Computed values

1. europium thiosilicate [P2<sub>1</sub>, #4]: PBE maximum local moment m<sub>max</sub> 6.84 μ_B, volume magnetization μ<sub>0M</sub> 0.97 T, lowest energy among non-FM spin configurations, referenced to FM 3 meV per magnetic atom
2. U3MnSb5 [P63/mcm]: PBE maximum local moment m<sub>max</sub> 3.43 μ_B, volume magnetization μ<sub>0M</sub> 0.58 T, magnitude of the spin polarisation P at the Fermi energy 83 %, lowest energy among non-FM spin configurations, referenced to FM 19 meV per magnetic atom
3. SrCu2O3 [Cmmm]: HSE06 maximum local moment m<sub>max</sub> 0.67 μ_B, volume magnetization μ<sub>0M</sub> 0.00 T, lowest energy among non-FM spin configurations, referenced to FM -136 meV per magnetic atom
4. Ni<sub>3</sub>Os<sub>2</sub>Si<sub>2</sub>O<sub>12</sub> [C2/m, #12]: PBE maximum local moment m<sub>max</sub> 0.49 μ_B, volume magnetization μ<sub>0M</sub> 0.25 T, magnitude of the spin polarisation P at the Fermi energy 71 %, lowest energy among non-FM spin configurations, referenced to FM 5 meV per magnetic atom
5. Cr<sub>2</sub>OF<sub>5</sub> [I-4m2, #119]: r2SCAN+U (remark: the magnetic order is undecided) maximum local moment m<sub>max</sub> 2.10 μ_B, volume magnetization μ<sub>0M</sub> 0.46 T, lowest energy among non-FM spin configurations, referenced to FM -4 meV per magnetic atom
6. MgTiO2 [Cm]: r2SCANh maximum local moment m<sub>max</sub> 1.10 μ_B, volume magnetization μ<sub>0M</sub> 0.00 T
7. LiCoMoCl<sub>6</sub> [P321, #150]: r2SCAN+U+rVV10 maximum local moment m<sub>max</sub> 2.66 μ_B, volume magnetization μ<sub>0M</sub> 0.00 T, lowest energy among non-FM spin configurations, referenced to FM -54 meV per magnetic atom
8. Li<sub>2</sub>VF<sub>5</sub> [C2/c, #15]: r2SCAN+U maximum local moment m<sub>max</sub> 1.52 μ_B, volume magnetization μ<sub>0M</sub> 0.00 T, lowest energy among non-FM spin configurations, referenced to FM -1 meV per magnetic atom
9. perovskite KNiF3 [Pm-3m]: r2SCAN+U+rVV10 maximum local moment m<sub>max</sub> 1.73 μ_B, volume magnetization μ<sub>0M</sub> 0.00 T, lowest energy among non-FM spin configurations, referenced to FM -75.7 meV per magnetic atom [measured: ordered moment = 1.9 μB (perovskite, for Ni, neutron diffraction)]
10. FeTaSe<sub>3</sub> [P2<sub>1</sub>/m, #11]: r2SCAN+rVV10 maximum local moment m<sub>max</sub> 2.70 μ_B, volume magnetization μ<sub>0M</sub> 0.00 T, magnitude of the spin polarisation P at the Fermi energy 0.0 %, lowest energy among non-FM spin configurations, referenced to FM -140 meV per magnetic atom
11. CaCu3Mn4O12 [Im-3]: PBE+U maximum local moment m<sub>max</sub> 3.34 μ_B, volume magnetization μ<sub>0M</sub> 0.86 T, magnitude of the spin polarisation P at the Fermi energy 77 %, lowest energy among non-FM spin configurations, referenced to FM 31 meV per magnetic atom
12. Fe<sub>5</sub>O<sub>4</sub>(PO<sub>4</sub>)<sub>2</sub> [P-1, #2]: r2SCAN+U maximum local moment m<sub>max</sub> 3.95 μ_B, volume magnetization μ<sub>0M</sub> 0.00 T, lowest energy among non-FM spin configurations, referenced to FM -53 meV per magnetic atom
13. V<sub>2</sub>Se [P4/nmm, #129]: r²SCAN (remark: the magnetic order is undecided) maximum local moment m<sub>max</sub> 0.86 μ_B, volume magnetization μ<sub>0M</sub> 0.00 T, magnitude of the spin polarisation P at the Fermi energy 0.0 %
14. Ag2Fe2TeSe3 [C2]: r²SCAN maximum local moment m<sub>max</sub> 3.43 μ_B, volume magnetization μ<sub>0M</sub> 0.00 T, lowest energy among non-FM spin configurations, referenced to FM -408 meV per magnetic atom
15. NaMnSbO4 [P4/nmm]: r2SCAN+U maximum local moment m<sub>max</sub> 4.11 μ_B, volume magnetization μ<sub>0M</sub> 0.00 T, lowest energy among non-FM spin configurations, referenced to FM -119 meV per magnetic atom
16. 1T-vanadium diselenide [P-3m1, #164]: r2SCAN+rVV10 (remark: the magnetic order is undecided) maximum local moment m<sub>max</sub> 1.23 μ_B, volume magnetization μ<sub>0M</sub> 0.20 T, magnitude of the spin polarisation P at the Fermi energy 83 %, lowest energy among non-FM spin configurations, referenced to FM 3 meV per magnetic atom
17. CrFeB<sub>2</sub> [I4<sub>1</sub>md, #109]: r²SCAN maximum local moment m<sub>max</sub> 1.89 μ_B, volume magnetization μ<sub>0M</sub> 0.00 T, magnitude of the spin polarisation P at the Fermi energy 0.0 %, lowest energy among non-FM spin configurations, referenced to FM -8 meV per magnetic atom
18. EuRu<sub>2</sub>Sb<sub>2</sub> [I4/mmm, #139]: r²SCAN maximum local moment m<sub>max</sub> 6.87 μ_B, volume magnetization μ<sub>0M</sub> 0.74 T, magnitude of the spin polarisation P at the Fermi energy 33 %, lowest energy among non-FM spin configurations, referenced to FM 2 meV per magnetic atom
19. YbPd<sub>2</sub> [Fd-3m, #227]: r²SCAN maximum local moment m<sub>max</sub> 0.24 μ_B, volume magnetization μ<sub>0M</sub> 0.00 T, magnitude of the spin polarisation P at the Fermi energy 0.0 %, lowest energy among non-FM spin configurations, referenced to FM -1 meV per magnetic atom
20. CsCoF<sub>3</sub> [P6<sub>3</sub>/mmc, #194]: r2SCAN+U (remark: the magnetic order is undecided) maximum local moment m<sub>max</sub> 2.63 μ_B, volume magnetization μ<sub>0M</sub> 0.39 T, lowest energy among non-FM spin configurations, referenced to FM 0.0 meV per magnetic atom
21. Li2LuAg [Fm-3m]: r²SCAN maximum local moment m<sub>max</sub> 0.16 μ_B, volume magnetization μ<sub>0M</sub> 0.13 T, magnitude of the spin polarisation P at the Fermi energy 8 %, lowest energy among non-FM spin configurations, referenced to FM 13.1 meV per magnetic atom
22. Ho<sub>5</sub>Tl<sub>3</sub> [Pnma, #62]: r²SCAN (remark: 4f moments left out) maximum local moment m<sub>max</sub> 0.04 μ_B, volume magnetization μ<sub>0M</sub> 0.03 T, magnitude of the spin polarisation P at the Fermi energy 8 %
23. antiperovskite Mn<sub>3</sub>RhN [Pm-3m, #221]: r²SCAN maximum local moment m<sub>max</sub> 3.17 μ_B, volume magnetization μ<sub>0M</sub> 0.00 T, magnitude of the spin polarisation P at the Fermi energy 0.0 %, lowest energy among non-FM spin configurations, referenced to FM -192.6 meV per magnetic atom
24. MnSi2O5 [C2/c]: r2SCAN+U maximum local moment m<sub>max</sub> 4.19 μ_B, volume magnetization μ<sub>0M</sub> 0.00 T, lowest energy among non-FM spin configurations, referenced to FM -3 meV per magnetic atom
25. NaU2Cl6 [P-3]: r²SCAN (remark: the magnetic order is undecided) maximum local moment m<sub>max</sub> 3.12 μ_B, volume magnetization μ<sub>0M</sub> 0.37 T, magnitude of the spin polarisation P at the Fermi energy 100 %, lowest energy among non-FM spin configurations, referenced to FM 3 meV per magnetic atom
26. La<sub>2</sub>NiO<sub>4</sub> [I4/mmm, #139]: r²SCAN maximum local moment m<sub>max</sub> 1.50 μ_B, volume magnetization μ<sub>0M</sub> 0.00 T, lowest energy among non-FM spin configurations, referenced to FM -208 meV per magnetic atom [measured: La2NiO4 (P42/ncm): ordered moment = 1.7 μB (for Ni, roughly)]
27. UIrSi [Pnma, #62]: r²SCAN maximum local moment m<sub>max</sub> 1.88 μ_B, magnitude of the spin polarisation P at the Fermi energy 0.0 %
28. Ti<sub>2</sub>TaNb [F-43m, #216]: PBE maximum local moment m<sub>max</sub> 0.52 μ_B, volume magnetization μ<sub>0M</sub> 0.22 T, magnitude of the spin polarisation P at the Fermi energy 9 %
29. manganese dioxide [C2/m, #12]: r2SCAN+U maximum local moment m<sub>max</sub> 2.70 μ_B, volume magnetization μ<sub>0M</sub> 0.69 T, lowest energy among non-FM spin configurations, referenced to FM -15 meV per magnetic atom [measured: MnO2 (P42/mnm): ordered moment = 2.34 μB (for Mn)]
30. double perovskite Ca<sub>2</sub>NiReO<sub>6</sub>: r²SCAN maximum local moment m<sub>max</sub> 1.58 μ_B, volume magnetization μ<sub>0M</sub> 0.10 T, magnitude of the spin polarisation P at the Fermi energy 100 %, lowest energy among non-FM spin configurations, referenced to FM 12 meV per magnetic atom
31. LiGdTe<sub>2</sub> [R-3m, #166]: r²SCAN maximum local moment m<sub>max</sub> 7.03 μ_B, volume magnetization μ<sub>0M</sub> 0.00 T, lowest energy among non-FM spin configurations, referenced to FM -1 meV per magnetic atom
32. Fe<sub>3</sub>SbO<sub>6</sub> [P1, #1]: r2SCAN+U maximum local moment m<sub>max</sub> 3.91 μ_B, volume magnetization μ<sub>0M</sub> 0.32 T, lowest energy among non-FM spin configurations, referenced to FM -61 meV per magnetic atom